Calculated properties

cubic mercury(II) fluoride; revPBE+D3; enthalpy of formation: -1.33 eV atom⁻¹ [measured: formation enthalpy -400 kJ/mol, or -1.38 eV/atom (298 K)]
platinum monosulfide in P4$_2$/mmc; B3LYP; enthalpy of formation: -0.64 eV atom⁻¹ [measured: formation enthalpy -0.423 eV/atom (cooperite)]
orthorhombic ruthenium sesquisilicide; revPBE; enthalpy of formation: -0.60 eV atom⁻¹
KFeO2 in Pbca; PBE0; enthalpy of formation: -1.79 eV atom⁻¹ [measured: formation enthalpy -691 kJ/mol (298 K, thermochemical tables)]
tungsten oxide tetrafluoride in P$\bar{1}$; DFT-PBE (remark: it relaxed far from the starting structure); enthalpy of formation: -2.61 eV atom⁻¹ [measured: WOF4 (monoclinic, C2/m): formation enthalpy -1445 kJ/mol]
CrB-type scandium monosilicide; BEEF-vdW, with its ensemble's spread; enthalpy of formation: -0.81 eV atom⁻¹
lithium nitrate in R$\bar{3}$c; revPBE+D3; enthalpy of formation: -0.95 eV atom⁻¹ [measured: formation enthalpy -488 kJ/mol (trigonal)]
rhombohedral indium monoselenide; PBE0; enthalpy of formation: -0.66 eV atom⁻¹ [measured: formation enthalpy -118 kJ/mol (rhombohedral, 298 K)]
o-terbium manganite; revPBE+D3; enthalpy of formation: -2.64 eV atom⁻¹
α-dicobalt silicide; LAK; enthalpy of formation: -0.10 eV atom⁻¹ [measured: formation enthalpy -115 kJ/mol (298 K)]
antiferroelectric orthorhombic sodium niobium oxide in Pbcm; DFT-HSE06; enthalpy of formation: -2.59 eV atom⁻¹ [measured: formation enthalpy -1299 kJ/mol (orthorhombic perovskite, powder, 298 K, oxide melt solution calorimetry with thermochemical cycle)]
CdCl2-type cobalt(II) chloride; DFT (LDA); enthalpy of formation: -0.67 eV atom⁻¹ [measured: formation enthalpy -321.75 kJ/mol (298 K)]